Calculated properties

formula; symmetry; case; method; remark; result; experiment
HfSe3; P2_1/m; gold at the selenium position (AuSe) (site 1 of 3), site fraction 1/24; HSE06+D3(BJ); doubtful: a missing or small moment may come from starting with too little spin, or none; calculated E_LUMO − E_HOMO 0.000 eV; -
Pd6Cu2Ge; C2/m; Bi substituting for Ge, 1 in 4; r²SCAN; -; N(E) within ~0.4 eV of EF 0.538 states/eV per atom; -
MnInI3; C2/m; -; BEEF-vdW; "not the ground state; doubtful: it includes the strain energy of another functional's geometry"; E_form -0.7 eV atom⁻¹; -
U2N2Te(1 0 1) slab; I4/mmm; 11.0-Å-thick slab; r²SCAN; -; workfunction 2.4 eV; -
LuLaO3; R-3; -; MACE-MPA-0 (machine-learned potential); -; "G_VRH 51.53 GPa; E_VRH 135.5 GPa; stiffness matrix element C11 219.2 GPa; stiffness matrix element C12 109.9 GPa; stiffness matrix element C13 80.72 GPa; stiffness matrix element C33 150.6 GPa"; -
Al4Pd5Mg(1 1 0) slab; P4/mmm; 4.3-Å-thick slab; rev-vdW-DF2; doubtful: it includes the strain energy of another functional's geometry; surface energy γ 1.4 J/m²; -
GaAuCa2; P4/mmm; -; HSE; -; N(E) within ~0.2 eV of EF 0.452 states/eV per atom; -
Zn2SrGeSi; I4mm; -; GGA-PBEsol; -; volume per atom 19 Å³ per atom; -
ordered In0.5Ga0.5P0.875As0.125; Cm; -; optB88-vdW; doubtful: it includes the strain energy of another functional's geometry; E_form -0.3 eV atom⁻¹; -
ordered Hg0.6Zn0.4Se0.4Te0.6; Cm; neutral tellurium monovacancy (VTe) (site 3 of 3), 30-atom simulation cell, with respect to the elemental phases; GGA-PBEsol; -; ΔEf 1.4 eV; -
HfTlSe2Cl(1 0 0) slab; P2_1/m; 8.2-Å-thick slab; HSE; -; calculated electronic band gap 2.4 eV; -
Ta2Ca2O7; Fd-3m; platinum at the tantalum position (PtTa), site fraction 1/8; r2SCAN+rVV10; -; energy of substitution 9.9 eV; -
NbPt6In; P4/mmm; Ti substituting for Nb, 1 in 4; r²SCAN; -; N(E) within ~0.4 eV of EF 0.355 states/eV per atom; -
Nb3B4; Immm; -; r²SCAN; -; volume per atom 10 Å³ per atom; volume 10.97 Å³/atom (diffraction)
Sn2Si2Ge3; P1; neutral silicon monovacancy (VSi) (site 2 of 4), 42-atom simulation cell, with respect to the elemental phases; LDA; doubtful: it includes the strain energy of another functional's geometry; ΔEf 1.4 eV; -
ordered Ga0.125Al0.875N; Amm2; neutral nitrogen monovacancy (VN) (site 1 of 6), 48-atom simulation cell, with respect to the elemental phases; r²SCAN; -; ΔEf 4.9 eV; -
HfLa4As5(1 0 0) slab; I4; 18.8-Å-thick slab; r²SCAN; doubtful; N(E) within ~0.2 eV of EF 0.294 states/eV per atom; -
ordered Ga0.6Al0.4As0.4Sb0.6; I-4m2; -; MACE-MPA-0 (machine-learned potential); -; E_form -0.2 eV atom⁻¹; -
ZnPd2LaMg(1 0 0) slab; I-4m2; 6.0-Å-thick slab; SOGGA; -; N(E) within ~0.2 eV of EF 0.401 states/eV per atom; -
SnCuZr; P-6m2; -; GGA-PBEsol; -; "N(E) within ~0.2 eV of EF 0.442 states/eV per atom; G_VRH 66.83 GPa; E_VRH 169.3 GPa; stiffness matrix element C11 220.3 GPa; stiffness matrix element C12 92.92 GPa; stiffness matrix element C13 77.40 GPa"; -
PtRuMoTa; Pmmm; -; PBEsol+DMFT; -; "max. long-lived d moment (PM state) 0.126 Bohr magnetons; maximum instantaneous local moment of a d shell 1.764 Bohr magnetons; quasiparticle mass enhancement 1.104"; -
Co2Fe7(0001) slab; P-3m1; 14.6-Å-thick slab; HSE; doubtful: the cells may be in different spin or electronic states, so their differences needn't come from the stated change; workfunction 3.6 eV; -
ordered Sc0.4In0.4Ga0.2N; R-3m; neutral scandium monovacancy (VSc), 30-atom simulation cell, with respect to the elemental phases; r2SCAN+rVV10; -; ΔEf 9.6 eV; -
CoZrHfAs; -; (100) slab, ~10 Å thick, indexed on the ordered crystal's axes, outermost As replaced by P; HSE; -; "N(E) within ~0.2 eV of EF 0.401 states/eV per atom; spin polarization around the Fermi energy 25.58 %; largest local magnetic moment (spin contribution) 1.585 Bohr magnetons"; -
Mg2Rh2Zn; P4/mbm; (101) surface, 13.2 Å film; BEEF-vdW; doubtful: it includes the strain energy of another functional's geometry; surface energy γ 1.6 J/m²; -
BaPtAuBi2; P21/m; -; r²SCAN; -; "unit cell dimension a 5.032 angstrom; b-axis lattice constant 4.962 angstrom; c 11.04 angstrom; density 11.42 g/cc; avg. NN distance rNN 2.925 angstrom; angle β between the conventional lattice vectors a and c 91.47 deg"; -
Al7P4As3; R3; S substituting for P (site 2 of 2), 1 in 12; r²SCAN; -; "unit cell dimension a 10.39 angstrom; c 9.628 angstrom; average of the 4 shortest interatomic distances from the doping site 2.446 angstrom; relative change in volume per atom -0.442 %"; -
TiWO4; P2_12_12; -; GGA-PBEsol; -; lowest zone-center optical phonon frequency (negative if imaginary) -138.2 1/cm; -
BaSrPdAl; R3m; (11-20) surface, 8.8 Å film; r²SCAN; -; surface energy γ 0.6 J/m²; -
In3BiS6; P2_1/m; -; GGA-PBEsol; -; "shear sound speed (polycrystalline) 1.878 km/s; θD^el 218.2 K"; -
Fe9Mo2Sc; R-3m; neutral molybdenum monovacancy (VMo), 36-atom simulation cell, with respect to the elemental phases; vdW-DF2; doubtful: it includes the strain energy of another functional's geometry; ΔEf 1.8 eV; -
Rh4NbHf5; P4/mmm; -; vdW-DF2; -; N(E) within ~0.2 eV of EF 0.775 states/eV per atom; -